First-principles data

Within revPBE+D3, trigonal F12 H24 N6 O12 S3 Sb4 (P3) is found to have a high-frequency dielectric constant of 2.60.

As measured, MoO2 (P21/c) has a formation enthalpy of -588.9 kJ/mol (298 K). Within B3LYP, tugarinovite (molybdenum(IV) oxide) is found to have a heat of formation of -2.09 eV atom⁻¹.

Experiment gives HgIn2S4 (Fd-3m) a smallest direct gap of 1.75 eV (optical reflection). Within HISS, HgIn2S4 (Fd-3m) (on the r2SCAN structure) is found to have a computed minimum direct band gap of 2.23 eV.

In the lab, Cd1 Cu1 O6 Se2 (P21/c) shows a volume of 14.13 Å³/atom (293 K, diffraction). monoclinic Cd1 Cu1 O6 Se2 (P21/c) was studied in vdW-DF3-opt2, where its volume per atom equals 14.2 Å³ per atom.

Experiment gives SrSO4 (Pnma) a volume of 12.83 Å³/atom (diffraction). barite-type strontium sulphate was studied in AM05, where its volume per atom equals 13.0 Å³ per atom.

When Sn (Fd-3m) is measured, the C44 is 36.2 GPa (semiconducting form). Within LDA, α-Sn (Fd-3m) is found to have an elastic tensor component C33 of 66.9 GPa, an elastic tensor component C44 of 30.2 GPa and an elastic tensor component C66 of 30.2 GPa.

Experimentally, TiS2 (P-3m1) has a band gap of 0.3 eV (CdI2 type, single crystal). Within rVV10, 1T-titanium disulphide is found to have a computed E_gap of 0.00 eV.

Within r²SCAN, orthorhombic La2ZrS5 (lanthanum zirconium sulfide) (Pnma) is found to have an energy of cohesion of 5.84 eV atom⁻¹.

In experiments on Cs2AgF4 (phase not stated), the optical gap is 2.2 eV (charge-transfer absorption, optical absorption). Within r2SCAN+D3, orthorhombic Cs2AgF4 (cesium silver fluoride) (Cmce) is found to have a computed E_gap of 0.70 eV.

In the lab, NaBrO3 (P213) shows a refractive index of 1.617 (cubic, single crystal, at 579 nm). cubic sodium bromate (P213) was studied in r²SCAN (remark: of the electrons alone, at long wavelengths), where its index of refraction (n) equals 1.63 and its birefringence magnitude equals 0.000.

Measurements on MgCr2O4 (I41/amd) find an ordered moment of 1.63 μB (for Cr, neutron powder diffraction). Within PBE+D3, orthorhombic magnesium chromite (Cmcm) is found to have a Cr spin moment of 2.24 Bohr magnetons.

As measured, BAs (F-43m) has a smallest direct gap of 4.12 eV (298 K, ellipsometry). Within PBE0, cubic BAs (F-43m) is found to have a computed minimum direct band gap of 4.78 eV.

When ZnSe (F-43m) is measured, the bulk modulus is 64.7 GPa (zincblende, low-temperature limit). Within LAK, zinc-blende ZnSe (F-43m) is found to have a bulk modulus B0 of 62 GPa.

Within r2SCAN+D3, BaLa2In2Se7 (Pbam) is found to have a volume per atom of 27.5 Å³ per atom.

Experiment gives Sr2CaWO6 (P21/c) an optical gap of 3.6 eV (at room temperature, from the onset of optical absorption). Within r2SCANh, monoclinic Sr2CaWO6 (on the r2SCAN structure) is found to have a computed minimum direct band gap of 4.45 eV.

Experiment gives CdGa2S4 (I-4) a band gap of 3.44 eV (single crystal, photoelectric measurements). Within an optimally tuned hybrid with spin-orbit coupling, defect chalcopyrite CdGa2S4 (I-4) (on the r2SCAN structure) is found to have a computed E_gap of 3.81 eV.